Mn$_6$CN$_2$ (P$\bar{3}$1m), under 10 GPa by GGA-PBEsol => net magnetization 1.08 μ_B/atom
Pd$_9$Mn$_2$Zr (P4/mmm), under uniaxial strain of +2.4% in the [100] direction by WC => net magnetization 0.70 μ_B/atom
Al$_2$Co$_5$Fe (I4/mmm) by MS-PBEl => net magnetization 1.22 μ_B/atom
NbTaCr$_2$C$_4$ (P2/m) by LDA => net magnetization 0.36 μ_B/atom
AlMnLa$_2$Se$_6$ (Fm$\bar{3}$m) by revTPSS => net magnetization 0.40 μ_B/atom
NiBa$_3$O$_4$ (R$\bar{3}$c), under uniaxial strain of +2% in the [0001] direction by HSE => net magnetization 0.25 μ_B/atom
UK$_2$F$_6$ (P$\bar{6}$2m) by PBEsol+SOC => net magnetization 0.18 μ_B/atom
CrCs$_4$GeBr$_{12}$ (R$\bar{3}$m), under uniaxial strain of +3% in the [0001] direction by GGA-PBEsol => net magnetization 0.12 μ_B/atom
Ni$_5$Ir (P$\bar{6}$2m), under 16 GPa by r²SCAN => net magnetization 0.75 μ_B/atom
Al$_2$Mn$_3$Si (Cmmm), in the Mn$_3$Al$_2$Ge lattice by LDA (VWN) => net magnetization 1.04 μ_B/atom
UO$_2$Br (Cmcm), under uniaxial strain of +2.4% in the [100] direction by rVV10 => net magnetization 0.25 μ_B/atom
DyAgCu4 (F-43m), -1% biaxial strain in the (111) plane by HSE (remark: doubtful: the cells may be in different spin or electronic states, so their differences needn't come from the stated change) => net magnetization 0.84 μ_B/atom [lab value: unstrained DyAgCu4 (AuBe5 type, F-43m): saturation moment per atom = 1.47 μB (polycrystal, 4.2 K, extrapolated to infinite field, Faraday magnetization)]
Gd$_3$SbO$_3$ (C2/m), under 10 GPa by r²SCAN (remark: not the ground state) => net magnetization 3.00 μ_B/atom
UPTe (P4/nmm) by N12 => net magnetization 0.54 μ_B/atom [lab value: UPTe (I4/mmm): saturation moment per atom = 0.4567 μB (5 K, spontaneous moment from easy-axis magnetisation)]
Ru4IrCoSi2 (P-4m2) by GGA-PBEsol => net magnetization 0.10 μ_B/atom
B20 MnSi, under 15 GPa by v2-sregTM => net magnetization 0.49 μ_B/atom [lab value: MnSi (P213) at ambient pressure: saturation moment per atom = 0.2 μB (magnetization measurement)]